First-principles data

- orthorhombic CoPtSi (space group #62): r2SCAN meta-GGA K<sub>0</sub> 230 GPa
- La2Zn5Si3 (space group P4mm): GGA-PBEsol K<sub>0</sub> 91 GPa
- hexagonal Ag<sub>3</sub>Sn (space group #194): r2SCAN meta-GGA K<sub>0</sub> 88 GPa
- rhombohedral ScMg<sub>9</sub>N<sub>2</sub> (space group #160): GGA-PBEsol K<sub>0</sub> 54 GPa
- hexagonal Fe<sub>3</sub>GePo<sub>2</sub> (space group #194): r2SCAN meta-GGA K<sub>0</sub> 42 GPa
- tetragonal lead tin tetrafluoride: r2SCAN+rVV10 K<sub>0</sub> 38 GPa
- monoclinic Li<sub>2</sub>NiFeO<sub>4</sub> (space group #10): r2SCAN+U K<sub>0</sub> 129 GPa
- orthorhombic ordered Ga<sub>0.5</sub>Al<sub>0.5</sub>Ge<sub>0.5</sub>Si<sub>0.5</sub>As (space group #31): r2SCAN meta-GGA K<sub>0</sub> 76 GPa
- cubic Sc<sub>31</sub>N<sub>32</sub> (space group #221): r2SCAN meta-GGA K<sub>0</sub> 206 GPa
- trigonal Ca<sub>3</sub>Cu<sub>2</sub>Zn<sub>2</sub>P<sub>4</sub> (space group #164): r2SCAN meta-GGA K<sub>0</sub> 78 GPa
- orthorhombic PaTa<sub>2</sub>B<sub>3</sub>O<sub>12</sub> (space group #70): r2SCAN meta-GGA K<sub>0</sub> 263 GPa
- realgar (As4S4) (space group P21/c): r2SCAN+rVV10 K<sub>0</sub> 13 GPa [observed: bulk modulus = 10.5 GPa (single crystal, hydrostatic single-crystal X-ray diffraction to 5.4 GPa)]
- hexagonal NbBe<sub>2</sub>C<sub>2</sub> (space group #194): r2SCAN meta-GGA K<sub>0</sub> 251 GPa
- Mg2MnAu3Sb3 (space group Imm2): r2SCAN meta-GGA K<sub>0</sub> 81 GPa
- FeAl3N4 (space group P-43m): r2SCAN meta-GGA K<sub>0</sub> 201 GPa
- Sc6O5 (space group C2/m): r2SCAN meta-GGA K<sub>0</sub> 166 GPa
- Cu3Ga (space group Fm-3m): r2SCAN meta-GGA K<sub>0</sub> 150 GPa
- tetragonal KBaYWO<sub>6</sub> (space group #131): r2SCAN+rVV10 K<sub>0</sub> 151 GPa
- K2F (space group P-3m1): r2SCAN meta-GGA K<sub>0</sub> 12 GPa
- ZrTiO4 (space group P2/c): r2SCAN meta-GGA K<sub>0</sub> 203 GPa [observed: ZrTiO4 (columbite-type (alpha-PbO2), disordered cations, Pbcn): bulk modulus = 144 GPa (ceramic, 300 K, high-pressure x-ray diffraction)]
- AlAs (space group Pbam): r2SCAN meta-GGA K<sub>0</sub> 70 GPa [observed: AlAs (zincblende, F-43m): bulk modulus = 77 GPa]
- cubic Tl<sub>2</sub>Si<sub>2</sub>O<sub>5</sub> (space group #225): r2SCAN meta-GGA K<sub>0</sub> 27 GPa
- monoclinic LaAcBe<sub>2</sub>O<sub>5</sub> (space group #9): r2SCAN meta-GGA K<sub>0</sub> 145 GPa
- Ca3YO4 (space group Pm-3m): r2SCAN meta-GGA K<sub>0</sub> 131 GPa
- monoclinic Ga<sub>4</sub>GeSi<sub>2</sub>As<sub>6</sub>Se<sub>3</sub> (space group #5): r2SCAN meta-GGA K<sub>0</sub> 52 GPa
- LaAsO (space group Cmcm): r2SCAN meta-GGA K<sub>0</sub> 74 GPa
- tetragonal CaThV<sub>2</sub>O<sub>8</sub> (space group #82): r2SCAN+U K<sub>0</sub> 134 GPa
- KNaSnSi3As6 (space group P-1): r2SCAN meta-GGA K<sub>0</sub> 33 GPa
- TlTaSe3 (space group Pnma): r2SCAN+rVV10 K<sub>0</sub> 36 GPa
- Th3P4-type La<sub>3</sub>Se<sub>4</sub>: r2SCAN meta-GGA K<sub>0</sub> 68 GPa
- rhombohedral PbReO<sub>3</sub>F<sub>3</sub> (space group #146): r2SCAN+rVV10 K<sub>0</sub> 51 GPa
- hexagonal Na<sub>2</sub>Ba<sub>2</sub>O (space group #194): r2SCAN meta-GGA K<sub>0</sub> 20 GPa